Sr3YO (Pm-3m); DFT-LDA; Poisson's ratio (Hill average) 0.292
MgHe2TiF6 (Fm-3m); DFT-LDA; Poisson's ratio (Hill average) 0.285; longitudinal speed of sound in a polycrystal 7.301 km/s; transverse speed of sound in a polycrystal 4.001 km/s; elastic Debye temperature 597.6 K
Ra2CdSeO6 (Fm-3m); HSE; Poisson's ratio (Hill average) 0.300; longitudinal speed of sound in a polycrystal 4.753 km/s; transverse speed of sound in a polycrystal 2.541 km/s; elastic Debye temperature 349.3 K
Cs2PtCl6 (Fm-3m); GGA-PBEsol; Poisson's ratio (Hill average) 0.258; longitudinal speed of sound in a polycrystal 2.214 km/s; transverse speed of sound in a polycrystal 1.265 km/s; elastic Debye temperature 135.4 K
Ba4CoCuO6 (C2/m); GGA-PBEsol; Poisson's ratio (Hill average) 0.320; longitudinal speed of sound in a polycrystal 4.524 km/s; transverse speed of sound in a polycrystal 2.326 km/s; elastic Debye temperature 302.6 K
KNaTa2O6 (Fm-3m); GGA-PBEsol; Poisson's ratio (Hill average) 0.251; longitudinal speed of sound in a polycrystal 7.319 km/s; transverse speed of sound in a polycrystal 4.222 km/s; elastic Debye temperature 601.1 K
cubic ZnCdCs2F6 (Fm-3m); GAM; Poisson's ratio (Hill average) 0.298; longitudinal speed of sound in a polycrystal 4.261 km/s; transverse speed of sound in a polycrystal 2.285 km/s; elastic Debye temperature 292.5 K
La2PdCu (Fm-3m); BEEF-vdW; Poisson's ratio (Hill average) 0.368; longitudinal speed of sound in a polycrystal 3.345 km/s; transverse speed of sound in a polycrystal 1.530 km/s; elastic Debye temperature 174.7 K
A15 PtNb3 (Pm-3n); r²SCAN; Poisson's ratio (Hill average) 0.321; longitudinal speed of sound in a polycrystal 5.425 km/s; transverse speed of sound in a polycrystal 2.785 km/s; elastic Debye temperature 359.4 K
ZrAuPdAl (F-43m); GGA-PBEsol; Poisson's ratio (Hill average) 0.465; longitudinal speed of sound in a polycrystal 4.117 km/s; transverse speed of sound in a polycrystal 1.052 km/s; elastic Debye temperature 139.2 K
cubic Ni5Ta (F-43m); HSE; Poisson's ratio (Hill average) 0.295; longitudinal speed of sound in a polycrystal 5.851 km/s; transverse speed of sound in a polycrystal 3.156 km/s; elastic Debye temperature 464.6 K
cubic MnGe4 (Im-3m); PET-OMat-S (machine-learned potential); Poisson's ratio (Hill average) 0.167; longitudinal speed of sound in a polycrystal 3.997 km/s; transverse speed of sound in a polycrystal 2.528 km/s; elastic Debye temperature 313.6 K
cubic IrTlCs2Cl6 (Fm-3m); GGA-PBEsol; Poisson's ratio (Hill average) 0.321; longitudinal speed of sound in a polycrystal 2.776 km/s; transverse speed of sound in a polycrystal 1.426 km/s; elastic Debye temperature 153.9 K
cubic ZnCu4Hf (F-43m); GGA-PBEsol; Poisson's ratio (Hill average) 0.301; longitudinal speed of sound in a polycrystal 4.923 km/s; transverse speed of sound in a polycrystal 2.628 km/s; elastic Debye temperature 369.9 K
orthorhombic CuPt2Co (Pmmm); GGA-PBEsol; Poisson's ratio (Hill average) 0.316; longitudinal speed of sound in a polycrystal 4.800 km/s; transverse speed of sound in a polycrystal 2.488 km/s; elastic Debye temperature 351.5 K
cubic perovskite NbBaO3 (Pm-3m), at p = 10 GPa; r²SCAN; Poisson's ratio (Hill average) 0.292; longitudinal speed of sound in a polycrystal 7.306 km/s; transverse speed of sound in a polycrystal 3.957 km/s; elastic Debye temperature 557.4 K
cubic GaCoIrSc (F-43m); HSE; Poisson's ratio (Hill average) 0.254; longitudinal speed of sound in a polycrystal 5.566 km/s; transverse speed of sound in a polycrystal 3.195 km/s; elastic Debye temperature 437.4 K
cubic PdZrSr2O6 (Fm-3m); GGA-PBEsol; Poisson's ratio (Hill average) 0.274; longitudinal speed of sound in a polycrystal 6.970 km/s; transverse speed of sound in a polycrystal 3.890 km/s; elastic Debye temperature 551.0 K
cubic Pt2Nb (Fd-3m); HSE; Poisson's ratio (Hill average) 0.307; longitudinal speed of sound in a polycrystal 5.098 km/s; transverse speed of sound in a polycrystal 2.691 km/s; elastic Debye temperature 353.2 K
cubic Rh4YCa (F-43m); PET-OMAD-S (machine-learned potential); Poisson's ratio (Hill average) 0.314; longitudinal speed of sound in a polycrystal 5.214 km/s; transverse speed of sound in a polycrystal 2.717 km/s; elastic Debye temperature 351.0 K
PdRh2 (Immm); GGA-PBEsol; Poisson's ratio (Hill average) 0.297; longitudinal speed of sound in a polycrystal 5.854 km/s; transverse speed of sound in a polycrystal 3.147 km/s; elastic Debye temperature 435.8 K
rhombohedral AlPd (R-3m); PET-OMAD-S (machine-learned potential); Poisson's ratio (Hill average) 0.344; longitudinal speed of sound in a polycrystal 5.343 km/s; transverse speed of sound in a polycrystal 2.605 km/s; elastic Debye temperature 360.8 K
cubic SnTiBa2S6 (Fm-3m); GGA-PBEsol; Poisson's ratio (Hill average) 0.289; longitudinal speed of sound in a polycrystal 5.098 km/s; transverse speed of sound in a polycrystal 2.776 km/s; elastic Debye temperature 323.2 K
galena (lead sulfide); PET-OMAD-S (machine-learned potential); Poisson's ratio (Hill average) 0.295; longitudinal speed of sound in a polycrystal 3.354 km/s; transverse speed of sound in a polycrystal 1.808 km/s; elastic Debye temperature 203.5 K; vs measured: Poisson's ratio 0.28 (rock salt, ultrasonic sound velocity), longitudinal speed of sound 3.77 km/s (galena), transverse speed of sound 2.05 km/s (from the shear modulus and density), Debye temperature 225 K (NaCl type, calorimetric)
cubic IrW3 (Pm-3n); GGA-PBEsol; Poisson's ratio (Hill average) 0.315; longitudinal speed of sound in a polycrystal 5.140 km/s; transverse speed of sound in a polycrystal 2.670 km/s; elastic Debye temperature 357.9 K
orthorhombic Zn2MgBa (Amm2); GGA-PBEsol; Poisson's ratio (Hill average) 0.318; longitudinal speed of sound in a polycrystal 3.001 km/s; transverse speed of sound in a polycrystal 1.551 km/s; elastic Debye temperature 173.6 K
cubic NiIr (Pm-3m); HSE12; Poisson's ratio (Hill average) 0.370
cubic ZnSnF6 (zinc hexafluorostannate) (Fm-3m); GGA-PBEsol; Poisson's ratio (Hill average) 0.335; longitudinal speed of sound in a polycrystal 5.806 km/s; transverse speed of sound in a polycrystal 2.890 km/s; elastic Debye temperature 384.0 K
vacancy-ordered double perovskite Cs2ZrBr6 (Fm-3m); GGA-PBEsol; Poisson's ratio (Hill average) 0.269; longitudinal speed of sound in a polycrystal 2.098 km/s; transverse speed of sound in a polycrystal 1.180 km/s; elastic Debye temperature 119.5 K
cubic PdLa3Ba (Pm-3m); GGA-PBEsol; Poisson's ratio (Hill average) 0.413; longitudinal speed of sound in a polycrystal 2.750 km/s; transverse speed of sound in a polycrystal 1.057 km/s; elastic Debye temperature 105.4 K
cubic Mo5V3 (Im-3m); GGA-PBEsol; Poisson's ratio (Hill average) 0.333; longitudinal speed of sound in a polycrystal 6.467 km/s; transverse speed of sound in a polycrystal 3.237 km/s; elastic Debye temperature 444.6 K
Mo3Cu (Pm-3n); r²SCAN; Poisson's ratio (Hill average) 0.318; longitudinal speed of sound in a polycrystal 6.245 km/s; transverse speed of sound in a polycrystal 3.226 km/s; elastic Debye temperature 440.1 K